First-principles data

## YNiSi (Pnma)
DFT-r2SCAN results
volume: 17.0 Å³ per atom

## Sc₆Fe₂Pb (Immm)
DFT-PBEsol results
volume: 20.0 Å³ per atom

## Sc4Pb2O (I4/mmm)
DFT-PBEsol results
volume: 20.2 Å³ per atom

## FeGa3 (P42/mnm)
DFT-r2SCAN results
volume: 15.5 Å³ per atom
observed: volume 16.07 Å³/atom (diffraction)

## beta-MoGe2 (I4/mmm)
DFT-r2SCAN results
volume: 15.0 Å³ per atom
observed: MoGe2 (Pnma): volume 15.65 Å³/atom (diffraction)

## LaY₂Au₃ (P2₁/m)
DFT-r2SCAN results
volume: 25.1 Å³ per atom

## La₅Os₂O₁₂ (C2/m)
DFT-r2SCAN results
volume: 15.2 Å³ per atom

## ordered Sr₀.₅Ca₀.₅ (P6̄m2)
DFT-r2SCAN results
volume: 49.9 Å³ per atom